Simulation summary

Al9Ca2Ba4 [R-3m]
functional: r2SCAN
formation energy from the elements: -0.28 eV atom⁻¹

AgCuZnBr4 [I-4]
functional: r2SCAN
formation energy from the elements: -0.67 eV atom⁻¹

ZrBaF6 [R-3]
functional: r2SCAN
formation energy from the elements: -4.14 eV atom⁻¹

wurtzite CuI [P63mc]
functional: r2SCAN
formation energy from the elements: -0.19 eV atom⁻¹
experiment: CuI (marshite, F-43m): formation enthalpy = -67.8 kJ/mol (298 K)

Al2MgTe4 [R-3m]
functional: r2SCAN+rVV10
formation energy from the elements: -0.66 eV atom⁻¹

Bi2SrKO6 [R3]
functional: r2SCAN
formation energy from the elements: -1.59 eV atom⁻¹

InPt [Pnma]
functional: r2SCAN
formation energy from the elements: -0.55 eV atom⁻¹

PtPa [Pm-3m]
functional: PBE
formation energy from the elements: -0.74 eV atom⁻¹

ZnNaP [P4/nmm]
functional: r2SCAN+rVV10
formation energy from the elements: -0.53 eV atom⁻¹

orthorhombic perovskite MgNaH3
functional: r2SCAN
formation energy from the elements: -0.31 eV atom⁻¹
experiment: formation enthalpy = -145 kJ/mol (from hydrogen's equilibrium pressures)

AuCa3 [Pnma]
functional: PBE
formation energy from the elements: -0.49 eV atom⁻¹

Rb2ThF6 [P-62m]
functional: r2SCAN
formation energy from the elements: -3.88 eV atom⁻¹